Computed values

Within PBEsol+D3(BJ), antimony (Sb) [No. 221] is found to have a compression modulus of 71 GPa. When Sb (trigonal, R-3m) is measured, the bulk modulus is 42 GPa.
Within SevenNet-0 (machine-learned potential), Al7YN8 [No. 65] is found to have a compression modulus of 270 GPa.
rock-salt lead selenide was studied in revTPSS, where its compression modulus equals 53 GPa. In the lab, PbSe (Fm-3m) shows a bulk modulus of 47.7 GPa (cubic, from elastic constants).
marcasite-type ruthenium diantimonide [No. 58] was studied in PBE, where its compression modulus equals 116 GPa.
Within r2SCAN, ordered InP0.5As0.5 [No. 156] is found to have a compression modulus of 63 GPa.
Ga3P2As [No. 119] (on the lattice of In3P2As) was studied in PET-OMAD-S (machine-learned potential), where its compression modulus equals 24 GPa.
Within PET-OMat-S (machine-learned potential), Ni2ZrHfSi4 [No. 6] is found to have a compression modulus of 141 GPa.
Within PBE, Al2AsSb [P-4m2] is found to have a compression modulus of 58 GPa.
Within PBEsol, cubic perovskite CsCdBr3 [Pm-3m] is found to have a compression modulus of 29 GPa.
Within PET-OMat-S (machine-learned potential), ZnNi2TiSr [No. 38] is found to have a compression modulus of 52 GPa.
Within LDA, Pt2Ti2GeSi [No. 115] is found to have a compression modulus of 183 GPa.
MgPbSe2 [R-3m] was studied in MACE-MPA-0 (machine-learned potential), where its compression modulus equals 52 GPa.
Ni2CoFe3B6 [No. 38] was studied in MACE-MPA-0 (machine-learned potential), where its compression modulus equals 244 GPa.
Within SevenNet-l3i5 (machine-learned potential), PtRuNi2Si4 [Pm] is found to have a compression modulus of 172 GPa.
Ta2ScLuO8 [No. 3] was studied in PBEsol, where its compression modulus equals 163 GPa.
Within LDA, ordered InTe0.5Se0.5 [No. 160] is found to have a compression modulus of 27 GPa.
cubic magnesium stannide was studied in LDA, where its compression modulus equals 50 GPa. Experimentally, it has a bulk modulus of 41.3 GPa (single crystal, from measured single-crystal elastic constants).
SrInGe [Pnma] was studied in MACE-MPA-0 (machine-learned potential), where its compression modulus equals 36 GPa.
Ag [Fm-3m] was studied in PBEsol, where its compression modulus equals 119 GPa. In the lab, it shows a bulk modulus of 105 GPa.
anatase hafnium oxide was studied in PET-OMAD-S (machine-learned potential), where its compression modulus equals 190 GPa. When HfO2 (PbCl2 type, Pnma) is measured, the bulk modulus is 340 GPa.
Zr3CN [No. 161] was studied in PET-OMat-S (machine-learned potential), where its compression modulus equals 176 GPa.
Within PET-OMat-S (machine-learned potential), Fe4Co2PtNi [Amm2] is found to have a compression modulus of 181 GPa.
fcc cobalt was studied in PBE, where its compression modulus equals 212 GPa. Experimentally, it has a bulk modulus of 182 GPa (300 K).
Within PET-OMAD-S+D3(BJ) (machine-learned potential), Bi2Cd3S2Cl8 [No. 12] is found to have a compression modulus of 36 GPa.
AlZr [No. 123] was studied in PET-MAD-S 1.6 (machine-learned potential), where its compression modulus equals 104 GPa.
tungsten ditelluride (WTe2) [No. 160] was studied in rev-vdW-DF2, where its compression modulus equals 40 GPa.
MnFeCo6 [P4/mmm] was studied in MEAM (force field), where its compression modulus equals 200 GPa.
Within SevenNet-l3i5 (machine-learned potential), Cu3Au-type Au3Li (on the lattice of NiAu3) is found to have a compression modulus of 120 GPa.
PdFeGaAl [P4mm] was studied in SevenNet-l3i5 (machine-learned potential), where its compression modulus equals 205 GPa.
W2Nb2CN [No. 99] was studied in PET-OMat-S (machine-learned potential), where its compression modulus equals 282 GPa.
CoCu2Ag [No. 187] was studied in PET-OMat-S (machine-learned potential), where its compression modulus equals 132 GPa.
Within SevenNet-l3i5 (machine-learned potential), Ho3ScN4 [Pm-3m] (remark: not the ground state) is found to have a compression modulus of 170 GPa.